DFT results

compound & space group & system & theory & remark & result & observed \\
\hline
CsCl-type LuCd & Pm-3m & (110) surface, 12.8 Å film & GGA-PBEsol & - & surface energy per unit area 1.18 J/m^2 & - \\
Mo & - & - & GGA-PBEsol & - & average volume per atom 15.4 Å³ per atom & volume = 15.58 Å³/atom (diffraction) \\
monoclinic ZrTiTe$_{4}$ & P2/m, no. 10 & Sc$_\text{Ti}$, 1 out of 4 & rev-vdW-DF2 & - & DOS within ~0.4 eV of E$_{F}$ 0.387 states/eV per atom & - \\
RuPtAl4 & R-3m & (11-20) surface, 4.1 Å film & AM05 & doubtful: it includes the strain energy of another functional's geometry & surface energy per unit area 1.62 J/m^2 & - \\
tetragonal In$_{4}$PAs$_{2}$Sb & I$\bar{4}$, no. 82 & C$_\text{As}$ (site 2 of 2), 1 out of 8 & HSE & - & calculated max. energy gap near E$_{F}$ 0.344 eV; calculated highest occupied to lowest unoccupied eigenvalue gap 0.000 eV & - \\
tetragonal PtNi$_{4}$CuAl$_{6}$ & P4mm, no. 99 & neutral Al$_\text{Ni}$ (site 1 of 4), 24-site supercell & r²SCAN & - & DOS within ~0.4 eV of E$_{F}$ 0.305 states/eV per atom & - \\
monoclinic Mg$_{2}$AgInS$_{4}$(010) slab & Cm, no. 8 & 4.1-Å-thick slab & r²SCAN+D4 & - & surface energy per unit area 0.54 J/m^2 & - \\
monoclinic CaBi$_{2}$O$_{4}$(110) slab & C2/m, no. 12 & 13.3-Å-thick slab & HSE & - & calculated min. direct gap 3.162 eV & - \\
hexagonal LaIr & P6$_{3}$/mmc, no. 194 & - & r²SCAN & - & length of lattice vector a 4.480 Å; c-axis lattice parameter 5.771 Å & - \\
Y3Cu4Si2Ge2 & Cm & - & GGA-PBEsol & - & enthalpy of formation -0.70 eV per atom & - \\
tetragonal CdSn$_{3}$Te$_{4}$ & P4/mmm, no. 123 & - & PET-MAD-S 1.6 (machine-learned potential) & - & average volume per atom 31.4 Å³ per atom & - \\
triclinic IrRh$_{3}$P$_{8}$ & P1, no. 1 & - & GGA-PBEsol & doubtful & directionally averaged hole effective mass (harmonic mean) 0.305 m0 & - \\
trigonal Co$_{3}$Ag$_{2}$ & P3m1, no. 156 & Pd$_\text{Ag}$ (site 3 of 4), 25% Pd-doped & r²SCAN & - & DOS within ~0.4 eV of E$_{F}$ 0.760 states/eV per atom; spin polarization near the Fermi level -63.90 %; total spin moment m$_{s}$ of the cell 11.57 Bohr magnetons; largest atomic spin magnetic moment 2.145 Bohr magnetons & - \\
brownmillerite Ca$_{2}$Al$_{2}$O$_{5}$ & - & Au$_\text{Al}$ (6-fold site), 1 out of 8 & r²SCAN+D3(BJ)-ATM & - & calculated max. energy gap near E$_{F}$ 2.462 eV; calculated highest occupied to lowest unoccupied eigenvalue gap 2.462 eV & - \\
monoclinic La$_{2}$Y$_{3}$ScTe$_{6}$ & C2/m, no. 12 & - & PET-MAD-S 1.6 (machine-learned potential) & - & enthalpy of formation -1.60 eV per atom & - \\
gamma-Si3N4 & Fd-3m & - & GLLB-SC & - & directionally averaged hole effective mass (harmonic mean) 0.874 m0 & - \\